Calculations on cubic Ba2CaOsO6 [Fm-3m] (+2.25% biaxial strain in the (111) plane) with LDA yield a magnetization M of 0.07 μB/atom.
When Fe0.5Ni0.5 (alloy, Fm-3m) is measured, the saturation moment per atom is 1.65 μB (magnetisation). With PBE, we obtain for L10 NiFe [P4/mmm] (started as P4/mmm) a magnetization M of 1.58 μB/atom.
Calculations on orthorhombic La3MnNi3 [Cmcm] with PBE yield a magnetization M of 0.00 μB/atom.
With PBE, we obtain for tetragonal PtNi2 [I4/mmm] (+0.8% uniaxial strain along [110]) a magnetization M of 0.55 μB/atom.
With PBEsol, we obtain for orthorhombic Cd2MnS3 [Imm2] a magnetization M of 0.83 μB/atom.
With PBEsol, we obtain for monoclinic CdFeSe2 [Cm] (+1.5% shear strain between [001] and [010]) a magnetization M of 0.00 μB/atom.
With r2SCAN, we obtain for orthorhombic NaCuMnO2 [Pnma] a magnetization M of 0.05 μB/atom.
Calculations on orthorhombic Cr2TaNbO8 [Imm2] with PBE+U yield a magnetization M of 0.50 μB/atom.
Calculations on trigonal CuGe2SnO5 [P3m1] with LDA yield a magnetization M of 0.03 μB/atom.
With PBEsol, we obtain for trigonal CrFeBi2 [P-3m1] (on the lattice of CrFeSb2) a magnetization M of 0.68 μB/atom.
With PBE+U, we obtain for CsMn3As5O19 [Cm] a magnetization M of 0.32 μB/atom.
Calculations on rhombohedral CaNi4O8 [R-3m] with PBE yield a magnetization M of 0.14 μB/atom.
With rSCAN, we obtain for B2 NiMn [Pm-3m] (at 10 GPa) a magnetization M of 2.29 μB/atom.
In experiments on PdFe (alloy, Fm-3m), the saturation moment per atom is 1.685 μB (magnetic induction). Calculations on L10 PdFe [P4/mmm] with r²SCAN+rVV10 yield a magnetization M of 1.75 μB/atom.
With LDA (VWN), we obtain for tetragonal IrCoNiAl3 [P4mm] (on the lattice of IrPtNiAl3) a magnetization M of 0.00 μB/atom.
Calculations on orthorhombic HfVSe4 [Cmmm] with WC yield a magnetization M of 0.18 μB/atom.
With PBE, we obtain for rhombohedral PbRuO3 [R3m] a magnetization M of 0.31 μB/atom.
With LDA+U, we obtain for Ni3SO6 [R3] (remark: not the ground state) a magnetization M of 0.60 μB/atom.
Calculations on tetragonal RuCoAs [P4/nmm] with PBE yield a magnetization M of 0.53 μB/atom.
Calculations on orthorhombic Co3Pd [Imm2] (spins alternating (100) planes) with LDA yield a magnetization M of 0.00 μB/atom.
Calculations on trigonal TiMo2AlCo8 [P3m1] with rev-vdW-DF2 yield a magnetization M of 0.32 μB/atom.
Calculations on tetragonal CsGaRe2O6 [P4/mmm] (-3% biaxial strain in the (001) plane) with PBE yield a magnetization M of 0.05 μB/atom.
With mBJ, we obtain for cubic perovskite KNiF3 [Pm-3m] (+1.2% uniaxial strain along [110]) a magnetization M of 0.00 μB/atom.
Calculations on a freestanding sheet of manganese(II) chloride (on the lattice of MgCl2) with HSE06 yield a magnetization M of 1.67 μB/atom.